DFT results

compound & symmetry & case & expt. & method & remark & result \\
\hline
Nb4CuSn & I422 & on the lattice of Nb4CuGa & - & PBEsol & without LO-TO splitting & ω_max(Γ) 335 cm⁻¹ \\
MnRh2Sn & I4/mmm & - & - & PBEsol+SOC & - & calculated energy gap 0.0 eV \\
BaSrCuAg & F-43m & on the lattice of BaSrPdAg & - & MS2 & - & calculated energy gap 0.0 eV \\
NbAu₄ & I4/m, no. 87 & -1.6% [001] uniaxial strain & - & HSE06 & - & frequency of the lowest Γ-point optical mode (negative values denote imaginary frequencies) 81.69 cm⁻¹ \\
Cs₃RbNa₂P₂ & P3m1, no. 156 & - & - & PBEsol & without LO-TO splitting & ω_max(Γ) 177 cm⁻¹ \\
B₅N₄P & I-4, no. 82 & - & - & HSE06 & doubtful & electron effective mass m* 0.35 m₀ \\
RbSrBi & P4/nmm & - & - & WC & - & ΔE_f -0.7 eV per atom \\
CsNbO₃ & R3m, no. 160 & - & - & LDA & - & ΔE_f -2.7 eV per atom \\
ScAgTe₂ & R3m, no. 160 & - & - & HSE06 & - & calculated E_g (direct) 1.884 eV \\
MoP₂ & C2/m, no. 12 & under biaxial strain of +3% in the (001) plane, other dimensions fixed & - & AM05 & - & density of states within about 0.2 eV of the Fermi energy 0.317 states/eV per atom \\
NbZnI₄ & C2/m, no. 12 & - & - & rVV10 & - & volume per atom 33 A^3/atom \\
hexagonal PdTe & - & -1.5% [0001] uniaxial strain & - & r2SCAN+SOC & - & density of states within about 0.2 eV of the Fermi energy 0.526 states/eV per atom; Fermi velocity averaged over the Fermi surface 5.386 10⁵ m/s; E_strained − E_unstrained 1.564 meV/atom; applied uniaxial stress (σ > 0 for tension) -1.567 GPa \\
Cr₄Ru & I4/m, no. 87 & ε_biax = -2% in the (001) plane & - & PET-OMAD-S (machine-learned potential) & - & frequency of the lowest Γ-point optical mode (negative values denote imaginary frequencies) 164.5 cm⁻¹ \\
BaSbSi & P-6m2, no. 187 & - & - & HSE06 & - & density of states within about 0.2 eV of the Fermi energy 0.379 states/eV per atom; Fermi velocity averaged over the Fermi surface 8.042 10⁵ m/s \\
K2Lu4TaNbO12 & Cm & - & - & r2SCAN & - & calculated energy gap 3.9 eV \\
PdIn₂ & I4/mcm, no. 140 & - & - & BEEF-vdW & - & frequency of the lowest Γ-point optical mode (negative values denote imaginary frequencies) 68.78 cm⁻¹ \\
Ca₂RhSi & Amm2, no. 38 & - & - & PBEsol & without LO-TO splitting & ω_max(Γ) 391 cm⁻¹ \\
Zr₆Cr₃IrPt₂ & Cmmm, no. 65 & - & - & r2SCAN & - & ΔE_f -0.4 eV per atom \\
In2Ga5N7 & I-4m2 & - & - & r2SCAN & - & volume per atom 12 A^3/atom \\
CuPb₂As₃ & Cc, no. 9 & ε_biax = +3% in the (010) plane & - & LDA & - & volume per atom 28 A^3/atom \\
NS & P2₁/c, no. 14 & external pressure of 1.5 GPa & NS (P21/c): a = 4.153, b = 4.439, c = 7.637 Å (295 K, on the paper's own axes) & HSE06+D3 & doubtful: a label or description may not fit the structure that was computed & cell parameter a 4.351 Å; b lattice parameter 4.609 Å; length of lattice vector c 6.971 Å \\
Ga₃P₂Sb & I-4m2, no. 119 & - & - & PET-MAD-S 1.6+D3(BJ) (machine-learned potential) & - & volume per atom 23 A^3/atom \\
Al₃PAsSb & Cm, no. 8 & external pressure of 1.5 GPa & - & HSE06 & - & calculated energy gap 1.4 eV \\
CsRb2KI4 & Cmmm & - & - & LDA & - & polycrystalline shear wave velocity 1.360 km s⁻¹; θ_D^el 128.4 K \\